Computed values

r²SCAN+U predicts that CoCO3 (R-3c) has a bulk modulus of 134 GPa. In experiments on it, the bulk modulus is 125 GPa (calcite structure, powder, 300 K, high-pressure energy-dispersive XRD).
r²SCAN+U predicts that Cs4Cu4MgCoScF24 (P2/m, #10) (remark: the magnetic order is undecided) has a maximum atomic magnetic moment μ_max of 3.00 μB, a saturation magnetic polarisation Js of 0.08 T and an energy advantage of parallel spin alignment over the best alternative arrangement of -65 meV per magnetic atom.
DFT-r2SCAN gives Mg6IrO8 (Fm-3m, #225) a density of 5.12 g cm⁻³, a cohesive energy of the solid of 5.19 eV atom⁻¹ and a DOS at EF of 0.076 per eV per atom.
r²SCAN+U predicts that La2NiInO6 (Pmn21) (remark: the magnetic order is undecided) has a maximum atomic magnetic moment μ_max of 1.29 μB, a saturation magnetic polarisation Js of 0.09 T, an unsigned degree of spin polarisation at EF of 100 % and an energy advantage of parallel spin alignment over the best alternative arrangement of 0.0 meV per magnetic atom.
DFT-r2SCAN predicts that Fe3CoIr2 (P-3m1, #164) has a spin-spiral stabilization energy relative to the most stable collinear configuration of 0.0 meV per magnetic atom, a twist rate of the spin spiral of 0 ° per nm, a deviation from collinearity of the nearest mutually rotated spins in the spin spiral of 0.00 degrees and a relative reduction in the energy cost of a spin twist due to competing magnetic couplings of 40 %.
r²SCANh predicts that Li6ScMg6AlP8 (F-43m, #216) has a formation energy of -0.91 eV atom⁻¹.
DFT-r2SCAN gives MoGa2Si (C2, #5) a V/N of 15.8 Å3/atom.
DFT-r2SCAN gives Zr3C (Pnma) a formation energy of -0.47 eV atom⁻¹.
DFT-r2SCAN gives Be4Si2BPN8 (P1, #1) a V/N of 7.8 Å3/atom.
DFT-r2SCAN predicts that Nb3N4 (I4/mmm, #139) has a formation energy of -1.15 eV atom⁻¹.
DFT-r2SCAN predicts that MgInO2 (Cmmm, #65) has a V/N of 14.4 Å3/atom.
a learned potential, on a structure that the potential relaxed and DFT didn't gives Al2Te3 (dialuminum tritelluride) (C2/m, #12) a volume after relaxation with a machine-learning interatomic potential instead of DFT of 32.20 Å3/atom, a MLIP formation energy (MLIP-relaxed structure, no DFT relaxation) of -0.539 eV atom⁻¹ and a ΔE_MLIP vs. competing phases (MLIP-relaxed, not DFT-relaxed) of 29 meV atom⁻¹. Experimentally, Al2Te3 (phase not stated) has a formation enthalpy of -318.8 kJ/mol (298 K).
DFT-r2SCAN gives Mn2MoO6 (Pbcn, #60) a maximum atomic magnetic moment μ_max of 3.22 μB, a saturation magnetic polarisation Js of 1.00 T, an unsigned degree of spin polarisation at EF of 100 % and an energy advantage of parallel spin alignment over the best alternative arrangement of 15 meV per magnetic atom.
DFT-r2SCAN gives the (010) facet of ZnGa2S4 (zinc gallium sulfide) (Imma, #74) (remark: perhaps lowered by a distortion) a surface energy of 0.05 J/m2.
r²SCAN+rVV10 gives Mg4BAsSe4 (Cm, #8) a density of 4.07 g cm⁻³, an E_hull (compound itself excluded from the hull) of 278 meV atom⁻¹ and a cohesive energy of the solid of 3.67 eV atom⁻¹.
DFT-r2SCAN predicts that EuPtTiTe5 (P2_1/m, #11) (remark: the magnetic order is undecided) has a net spin moment of 0.86 Bohr magnetons per atom.
DFT-r2SCAN gives Ru4GeAs3 (R3, #146) a bulk modulus of 134 GPa.
DFT-r2SCAN gives Cu2RuO4 (P-1, #2) a formation energy of -0.75 eV atom⁻¹.
r²SCAN+U gives MnMoO4 (manganese(II) molybdate) (P2_1, #4) a density of 5.47 g cm⁻³. Measurements on MnMoO4 (α, C2/m) find a density of 4.05 g/cm³ (297 K, pycnometry).
DFT-r2SCAN predicts that the (110) facet of Ag2CuAsS4 (I-42m, #121) has a surface energy of 0.31 J/m2.
DFT-r2SCAN gives Mn2CoZn (P1, #1) a V/N of 13.2 Å3/atom.
r²SCAN+U predicts that the (100) facet of Mn3PdF8 (P2, #3) has a surface energy of 0.75 J/m2.
DFT-r2SCAN predicts that MgSi2P2S2 (Fdd2, #43) has a formation energy of -0.72 eV atom⁻¹.
DFT-r2SCAN predicts that Na2W4O13 (sodium tetratungstate) (P-1, #2) has a V/N of 12.7 Å3/atom.